Ru2ZnP (P4/mmm) was studied in r2SCAN, where its average volume per atom equals 12.8 Å³ per atom. Within PET-OMat-S (machine-learned potential), Cs2Pb2I5Br (Amm2) is found to have an average volume per atom of 49.1 Å³ per atom. BN (F-43m) was studied in rev-vdW-DF2, where its average volume per atom equals 5.9 Å³ per atom. In experiments on BN (F-43m), the volume is 5.91 Å³/atom (diffraction). CaAuPdGe2 (I-4m2) was studied in r²SCAN+rVV10, where its average volume per atom equals 19.3 Å³ per atom. LaRh2PdB (P4/mmm) was studied in PBEsol, where its average volume per atom equals 15.4 Å³ per atom. MoMnFeAl (P4mm) (biaxially strained by +2.4% in the (100) plane) was studied in MACE-MPA-0 (machine-learned potential), where its average volume per atom equals 13.1 Å³ per atom. Within PBEsol+U, Co4P4Se3S (R3) is found to have an average volume per atom of 13.8 Å³ per atom. MgCd3Te2SSe (Pm) was studied in MS1, where its average volume per atom equals 30.5 Å³ per atom. SrHg2In2 (I4/mmm) was studied in HSE06, where its average volume per atom equals 27.4 Å³ per atom. SnCd3SSe3 (R3m) (under 0.5 GPa) was studied in HSE06, where its average volume per atom equals 23.1 Å³ per atom. Within r2SCAN, InGe2Sb (I-42d) is found to have an average volume per atom of 29.1 Å³ per atom. RbMoSeO6 (P312) was studied in r2SCAN, where its average volume per atom equals 15.8 Å³ per atom. Ga3AlAs4 (P3m1) was studied in LDA, where its average volume per atom equals 22.2 Å³ per atom. Be2HgZnTe4 (Cm) was studied in SevenNet-l3i5 (machine-learned potential), where its average volume per atom equals 28.0 Å³ per atom. Within mBEEF, ordered Mg0.2Hg0.8S (R3m) is found to have an average volume per atom of 25.4 Å³ per atom. Within PET-OMat-S (machine-learned potential), InTaO4 (Cmmm) is found to have an average volume per atom of 12.8 Å³ per atom. When InTaO4 (P2/c) is measured, the volume is 11.98 Å³/atom (diffraction). Within PET-MAD-S 1.6 (machine-learned potential), CaZnGe (F-43m) is found to have an average volume per atom of 21.6 Å³ per atom. Ti3Rh3Ni2B (P-62m) was studied in HSE06, where its average volume per atom equals 12.5 Å³ per atom. Within HSE06+D3, BiTeF (P3m1) (-0.8% uniaxial strain parallel to [11-20]) is found to have an average volume per atom of 26.0 Å³ per atom. Within MACE-MPA-0 (machine-learned potential), K3Ta2BiO9 (P-3m1) (biaxially strained by +2.25% in the (0001) plane) is found to have an average volume per atom of 14.3 Å³ per atom. Within PBEsol, Al7As2Sb5 (R3m) (-1% uniaxial strain parallel to [11-20]) is found to have an average volume per atom of 27.2 Å³ per atom. IrC (P63/mmc) was studied in rSCAN, where its average volume per atom equals 10.2 Å³ per atom. Ta2Se3 (P21/m) (-3% biaxial strain in the (010) plane) was studied in LDA, where its average volume per atom equals 18.3 Å³ per atom. Within r2SCAN, Ca4Po3Te (Pm-3m) (+2.4% biaxial strain in the (001) plane) is found to have an average volume per atom of 35.7 Å³ per atom.